Within PBE+U, EuCo9Si4 (I4/mcm, #140) is found to have an atomic volume of 12.3 Å³/atom.
InGa2Al3As6 (Pm, #6) was studied in PBE+D3, where its calculated band gap equals 0.92 eV.
ordered NbW0.5Mo0.5S4 (Pmm2, #25) was studied in rev-vdW-DF2, where its atomic volume equals 18.6 Å³/atom.
Within DFT-r2SCAN, rutile SnO2 (P42/mnm, #136) (biaxial ε∥ = +1.6%, (001) plane) is found to have a strain along the (001) plane normal of -1.040 %.
Within PBE+U, CaTa2V2O11 (R-3m, #166) is found to have an a of 5.629 Å and a c of 26.02 Å.
Within GFN1-xTB (tight binding), rock-salt InN (Fm-3m) (+0.8% uniaxial strain along [001]) (remark: without LO-TO splitting) is found to have an ω_max(Γ) of 261 cm-1. In experiments on InN (F-43m), the highest zone-centre phonon is 457 cm⁻¹ (film, Raman scattering).
Within DFT-PBE, AlTaO4 (Cmmm) (-1% biaxial strain in the (100) plane) is found to have a lowest optical phonon frequency at Γ (imaginary shown as negative) of 119.6 cm-1, a mean high-frequency relative permittivity of 4.656 and a n_avg (long-wavelength limit, mean over directions) of 2.158.
HfZr2CN2 (I4mm, #107) was studied in DFT-PBEsol (remark: doubtful: it includes the strain energy of another functional's geometry), where its ΔHf equals -1.66 eV atom⁻¹.
IrCo3 (Cmmm, #65) (biaxial ε∥ = -1.5%, (001) plane) was studied in DFT-PBEsol, where its total magnetic moment per atom equals 1.11 μB/atom.
Within HSE06@PBE, ordered ZnGeAs0.5P1.5 (C2, #5) (pressurized to 1.5 GPa) is found to have a calculated band gap of 1.79 eV.
Ti3Mo3Co7 (R3m) was studied in DFT-PBEsol, where its atomic volume equals 12.3 Å³/atom.
Within WC, cubic CaTiO3 (Pm-3m) (remark: doubtful) is found to have a hole eff. mass (directional harmonic avg.) of 1.151 mₑ.
Within GFN1-xTB (tight binding), SnSi5C6 (P31m) is found to have a calculated minimum direct energy gap of 2.833 eV.
Within PET-OMAD-S+D3(BJ) (machine-learned potential), AlInN2 (R-3m) is found to have a ΔHf of -0.61 eV atom⁻¹.
β-GaAlO3 (biaxial ε∥ = -1%, (001) plane) was studied in PET-MAD-S 1.6 (machine-learned potential), where its atomic volume equals 9.9 Å³/atom.
Within PET-OMat-S (machine-learned potential), Ag3Cu2In (P-6m2) (+1.5% biaxial strain in the (0001) plane) is found to have a strain energy of 2.770 meV per atom and an average in-plane stress (tensile positive) of 1.506 GPa.